Calculated properties

We ran DFT (r2SCAN) on VHfSi (P4/nmm) and found that its resistivity at 300 K is 15.0 μΩ cm.
We ran DFT (r2SCAN) on AlY2Si2 (Immm) and found that its resistivity at 300 K is 26.0 μΩ cm.
When Li2AgIn (F-43m) is calculated with DFT (r2SCAN), the resistivity at 300 K is 8.0 μΩ cm.
When SrHg2In2 (I4/mmm) is calculated with DFT (r2SCAN), the resistivity at 300 K is 20.0 μΩ cm.
When Hf2InC MAX phase (P63/mmc) is calculated with DFT (r2SCAN), the resistivity at 300 K is 12.0 μΩ cm. When Hf2InC (P63/mmc) is measured, the resistivity is 20 μΩ cm (polycrystal, 295 K).
When L10 NiCo is calculated with DFT-PBEsol, the resistivity at 300 K is 1.9 μΩ cm. As measured, NiCo (Fm-3m) has a resistivity of 24 μΩ cm (298 K).
When Ca2Rh5B4 (Fmmm) is calculated with DFT (r2SCAN), the resistivity at 300 K is 44.0 μΩ cm.
We ran DFT-PBEsol on Au4V (I4/m) and found that its resistivity at 300 K is 48.0 μΩ cm.